Compound & Symmetry & System & experiment & Functional & Remark & Result \\
\hline
strontium orthovanadate & R-3m & - & band gap 3.45 eV (powder, 295 K, UV-visible diffuse reflectance) & DSH & - & calculated largest gap near E$_F$ 7.274 eV; calculated electronic gap between occupied and empty levels 7.274 eV \\
ordered YSc$_{1.5}$Al$_{0.5}$N$_3$ & Pm & neutral Al$_\text{Y}$ center (site 2 of 2), simulation box of 24 atoms & - & r2SCAN+D3(BJ) & - & calculated largest gap near E$_F$ 1.009 eV; calculated electronic gap between occupied and empty levels 1.009 eV \\
Na2TlInS4 & P2/m & - & - & HSE & - & calculated largest gap near E$_F$ 1.517 eV; calculated electronic gap between occupied and empty levels 1.517 eV \\
NiNaSO$_4$F & C2/c & neutral V$_\text{Na}$ center, simulation box of 32 atoms & - & HSEsol & not the ground state & calculated largest gap near E$_F$ 3.692 eV; calculated electronic gap between occupied and empty levels 0.345 eV; net spin magnetisation per cell 7 μB; maximum site-projected spin moment 1.737 μB \\
aluminium oxide & P6$_3$/mmc & neutral V$_\text{Al}$ center (6-fold site), simulation box of 40 atoms & undoped Al2O3 (phase not stated): band gap 9.0 eV & r²SCAN & - & calculated largest gap near E$_F$ 4.596 eV; calculated electronic gap between occupied and empty levels 0.000 eV \\
Ga$_2$SeTe$_2$ & Cc & - & Ga2SeTe2 (defect zincblende, vacancies without long-range order, F-43m): band gap 1.27 eV (optical transmission and reflectance) & r²SCAN & - & calculated largest gap near E$_F$ 1.563 eV; calculated electronic gap between occupied and empty levels 1.563 eV \\
AlSiP & P3m1 & Ga$_\text{Al}$ center (next to 3 P and 1 Si), 1 in every 18 substituted & - & GGA-PBEsol & - & calculated largest gap near E$_F$ 0.909 eV; calculated electronic gap between occupied and empty levels 0.909 eV \\
Al$_5$GaAs$_6$ & P2 & - & - & N12 & - & calculated largest gap near E$_F$ 1.532 eV; calculated electronic gap between occupied and empty levels 1.532 eV \\
ordered In$_{0.5}$Ga$_{0.375}$Al$_{0.125}$N & Cmm2 & As$_\text{N}$ center (next to 3 Ga and 1 In), 1 in every 16 substituted & - & r2SCAN0 & - & calculated largest gap near E$_F$ 1.638 eV; calculated electronic gap between occupied and empty levels 1.638 eV \\
HfZr3O8 & C222 & - & - & HSE03 & - & calculated largest gap near E$_F$ 5.415 eV; calculated electronic gap between occupied and empty levels 5.415 eV \\
alpha-BFO & - & Ag$_\text{Bi}$ center, 1 in every 6 substituted & - & HSE12 & doubtful & calculated largest gap near E$_F$ 1.479 eV \\
Rb2ZrBr6 & I4/m & K substituting for Rb, 1 in 8 & - & GW (G0W0 from r2SCAN) & - & calculated largest gap near E$_F$ 5.118 eV; calculated electronic gap between occupied and empty levels 5.118 eV \\
ordered Ga$_{0.875}$Al$_{0.125}$P & R3m & Si$_\text{Ga}$ center (site 1 of 7), 1 in every 21 substituted & - & GGA-PBEsol & doubtful: a label or description may not fit the structure that was computed & calculated largest gap near E$_F$ 1.164 eV \\
HfMg$_2$O$_4$ & I4$_1$/amd & neutral Mg$_\text{Hf}$ center, simulation box of 28 atoms & - & r²SCAN & - & calculated largest gap near E$_F$ 4.594 eV; calculated electronic gap between occupied and empty levels 0.167 eV \\
HgAcO$_6$I & P312 & neutral H$_\text{i}$ center, simulation box of 27 atoms & - & HSE & - & calculated largest gap near E$_F$ 1.653 eV; calculated electronic gap between occupied and empty levels 1.221 eV; net spin magnetisation per cell 1 μB; maximum site-projected spin moment 0.193 μB \\
Sn$_2$CsBr$_5$ & Fmmm & - & Sn2CsBr5 (I4/mcm): band gap 3.3 eV (powder, diffuse reflectance) & HSE & - & calculated largest gap near E$_F$ 3.183 eV; calculated electronic gap between occupied and empty levels 3.183 eV \\